Calculated properties

| crystal | symmetry | case | method | result | experiment |
|---|---|---|---|---|---|
| TaAl | P-6m2 | - | PBE | E_form -0.19 eV per atom | TaAl (phase not stated): formation enthalpy -19.2 kcal/mol (298 K) |
| MnZrO3 | R3c | -3% biaxial strain in the (0001) plane | PBE | electron effective mass 1.63 m0 | - |
| C1 N1 Nb1 Ta1 | P3m1 | - | LDA | DOS within ~0.2 eV of EF 0.609 states/eV per atom; Fermi velocity averaged over the Fermi surface 3.759 10⁵ m/s | - |
| NbMoN2 | P-3m1 | +1% biaxial strain in the (0001) plane | r2SCAN | calculated bandgap energy 0.00 eV | - |
| fluorite-type cobalt disilicide | - | - | AM05 | volume 12.5 A^3/atom | volume 12.87 Å³/atom (diffraction) |
| Ni4Ag3In3 | P2/m | - | MACE-MPA-0 (machine-learned potential) | volume 17.4 A^3/atom | - |
| Ga1 In1 Te2 | I222 | under biaxial strain of +1.6% in the (001) plane | MACE-MPA-0 (machine-learned potential) | volume 31.7 A^3/atom | - |
| lanthanum gallate (LaGaO3) | C2/m | - | PBEsol | E_form -2.68 eV per atom | - |